| Crystal | Symmetry | System | Functional | Remark | Calculated band gap [eV] | observed |
|---|---|---|---|---|---|---|
| Bi4Se2S3Te | Cm | - | revTPSS | - | 0.49 | - |
| Al2 As1 Ga1 P2 | Imm2 | - | PBE | - | 1.50 | - |
| wurtzite-derived MgGeN$_{2}$ | - | (100) slab, 11.0 Å film | HSE03 | - | 2.32 | MgGeN2 (Pna21): band gap = 4.28 eV (film, optical transmittance) |
| AlSb | F-43m | (110) surface, 8.7 Å film | PBEsol+D3 | - | 0.65 | bulk AlSb (sphalerite, F-43m): band gap = 1.58 eV (300 K, indirect) |
| Si3C | P3m1 | - | r2SCAN | - | 0.00 | - |
| Al2 As5 Ga1 Sb2 | Cm | - | PBE+D3 | - | 0.00 | - |
| K1 Na1 Rb2 S6 | Cm | - | revTPSS | - | 1.53 | - |
| Ga1 In1 S3 | C2/m | (110) slab, 11.0 Å film | HSE06 | - | 1.09 | bulk Ga1 In1 S3 (P61): band gap = 2.73 eV (imaging spectroscopic ellipsometry) |
| Ba2 N1 | R-3m | (10-11) slab, 16.8 Å film | PBEsol | - | 0.00 | bulk Ba2 N1 (R-3m): band gap = 0 eV (metallic, no gap) |
| C1 Nb1 W1 | P3m1 | (11-20) slab, 6.2 Å film | LDA | - | 0.00 | - |
| SnSSe | P21/m | - | HSE06@PBE | - | 1.26 | SnSSe (alloy, P-3m1): band gap = 1.59 eV (nanostructure, diffuse reflectance) |
| Pb3 Si5 | R3m | (11-20) slab, 4.3 Å film | LDA | doubtful: the gap is so narrow that the bands may be crossed or inverted | 0.09 | - |
| 4H-SiC | - | (10-10) slab, 10.7 Å film, hydrogen-capped | HSE06@PBE | - | 3.59 | bulk SiC (4H polytype, P63mc): band gap = 3.26 eV |
| LaCuSbO | P4/nmm | (100) surface, 4.1 Å film | r2SCAN | - | 0.00 | - |
| orthorhombic perovskite BaCeO$_{3}$ | Pnma | (001) slab, 6.2 Å film | PBEsol | - | 2.08 | bulk BaCeO3 (Pnma): optical gap = 3.1 eV (powder, onset of absorption edge, air-annealed, optical transmission) |
| B1 Ga1 Si1 Ti6 | P-6 | - | LDA | - | 0.00 | - |